Simulation summary

Hg4 S1 Se1 Te2 (Pm), under 1.5 GPa pressure by PET-OMAD-S (machine-learned potential) -> atomic volume 29.4 Å³ per atom
GaTaC2 (P3m1), on the lattice of GaVC2 by rSCAN -> DOS within ~0.4 eV of EF 0.284 states/eV per atom
Mo1 S4 W1 (P-6m2), uniaxial [11-20] strain of +2.4%, laterally clamped by GFN1-xTB (tight binding) -> energy relative to the unstrained structure 5.174 meV/atom, uniaxial normal stress (compression negative) 3.890 GPa
Al1 Ga1 In2 S6 (P-6m2), under 2 GPa pressure by HSE06@PBE -> calculated bandgap 1.35 eV
Al4 N3 P1 (P-43m) by PET-OMat-S (machine-learned potential) -> bulk modulus K 155 GPa
WO2 (tungsten(IV) oxide) (P21/c) by PET-MAD-S 1.6 (machine-learned potential) -> atomic volume 9.8 Å³ per atom; vs experiment: volume = 11.09 Å³/atom (diffraction)
Al1 Fe1 La2 O6 (Fm-3m) by PBE (remark: not the ground state; doubtful) -> DOS within ~0.2 eV of EF 0.479 states/eV per atom, spin polarization near the Fermi level -99.99 %
Ge1 S2 Sn1 (Pmn21) by LDA (remark: without LO-TO splitting) -> top zone-centre optical mode 303 cm⁻¹
Co1 Mn1 P1 (P-62m) by PBEsol -> atomic volume 10.8 Å³ per atom; vs experiment: Co1 Mn1 P1 (Pnma): volume = 11.64 Å³/atom (diffraction)
Bi2SSeTe, sheet, +0.75% biaxial strain in its plane by r2SCAN (remark: without LO-TO splitting) -> top zone-centre optical mode 224 cm⁻¹
Cl2 N2 Nb1 Sb1 (R3m), under +6.75% shear between [1-100] and [0001] by PBE+D3(BJ) -> mean nearest-neighbour distance 2.297 Å, min. Nb–1NN distance 2.013 Å, maximum distance from Nb to its first-shell neighbors 2.085 Å
AgBiS2 (silver bismuth sulphide) (R-3m), uniaxial [11-20] strain of +3.6%, laterally clamped by CHGNet 0.3.0+D3(BJ) (machine-learned potential) -> lowest optical phonon frequency at Γ (imaginary shown as negative) -84.77 cm⁻¹
Li1 Ni1 O4 Ta1 (C2) by PBE+U -> atomic volume 11.4 Å³ per atom
MgZnTe2 (P3m1) by HSE06 -> calculated direct band gap 2.152 eV
Ga2 S1 Se1 (R3m), under +3.38% shear between [1-100] and [0001] by PBE -> effective mass of electrons 0.16 m_e
W2Mo2SeTe7 (Pm), -2% biaxial strain in the (001) plane by r2SCAN -> DOS within ~0.4 eV of EF 0.250 states/eV per atom
Cu3Au-type La3In by rVV10 -> second-order elastic constant C44 22.83 GPa, ν_VRH 0.298, longitudinal sound velocity vl (polycrystalline) 3.113 km/s, polycrystalline shear wave velocity 1.671 km/s, Debye temperature from elastic constants 172.4 K
Hf3 S3 Se7 Zr2 (P3m1) by LDA -> calculated direct band gap 0.883 eV
F3 Li2 Na1 (Immm), under 3 GPa pressure by r2SCAN -> calculated bandgap 8.83 eV
PbGeCTe (P3m1), on the lattice of PbGeCSe by RPBE -> DOS within ~0.2 eV of EF 0.226 states/eV per atom, Fermi-surface average of vF 12.75 10⁵ m/s
Ge3 O8 Zr1 (C222), ε_biax = -0.5% in the (001) plane by PBE -> maximum distance from Ge to its first-shell neighbors 1.998 Å, relative change in the (001) interplanar spacing 0.514 %
Al1 N2 Y1 (R-3m) by TPSS -> lowest optical phonon frequency at Γ (imaginary shown as negative) 162.8 cm⁻¹
Ba1 In3 Sn3 Zr1 (P4mm) by LDA (remark: doubtful: it includes the strain energy of another functional's geometry) -> enthalpy of formation -0.28 eV per atom
S1 Te2 Zr3 (R32) by LDA -> atomic volume 21.2 Å³ per atom